Simulation summary

## Ti2Se3Te (P-6m2)
rev-vdW-DF2 results
energy of formation: -0.90 eV per atom

## orthorhombic Ti3TaCo4Si4 (Pmm2), using the Ti3TaCo4Al4 cell parameters
HISS results
calculated band gap: 0.00 eV

## UBi2 (P4/nmm)
HSE06 results
remark: not the ground state
density of states within about 0.2 eV of the Fermi level: 0.292 states/eV per atom
spin polarisation near the Fermi level: 14.05 %
largest spin moment on one atom: 2.099 μB
measured: ordered moment 2.1 μB (for U)

## CCl3F3Si (C2/m)
r²SCAN+D3(BJ) results
mean electron mass: 2.10 electron masses